Li3Ba2NbN4 [C2/c, No. 15]; r²SCANh; V/N: 15.3 Å³/atom
VCl3 [R-3]; r²SCANh; electronic band gap (r2SCANh hybrid meta-GGA): 1.84 eV; r²SCANh direct–fundamental gap difference: 0.00 eV [experiment: VCl3 (R-3): band gap 2.08 eV (film, 1 layer, 4.3 K, scanning tunnelling spectroscopy)]